AlGaCu2O4 [P-3m1]; DFT-PBEsol; a-axis lattice constant: 2.912 Å; c-axis length: 11.37 Å; mass density: 5.726 g/cm3; average nearest-neighbour interatomic distance: 1.875 Å; shortest Cu–X distance (X in the first shell): 1.848 Å; longest Cu–X distance (X = first-shell neighbor): 1.853 Å
orthorhombic SiSe2, biaxially strained by +1.5% in the (100) plane; r2SCAN+D3(BJ) (remark: without LO-TO splitting); highest Γ-point phonon frequency: 502 1/cm; vs measured: unstrained SiSe2 (bulk chain structure of edge-sharing tetrahedra, Ibam): highest zone-centre phonon 515 cm⁻¹ (Raman)
Sn4Cs2Cl5Br5 [Cm], +2.4% uniaxial deformation along [100]; PET-OMAD-S (machine-learned potential); strain energy per atom: 1.471 meV/atom; applied uniaxial stress (σ > 0 for tension): 0.496 GPa
SnInAg2 [P3m1]; DFT-PBEsol (remark: doubtful); N(E) within ~0.2 eV of EF: 0.322 states/eV per atom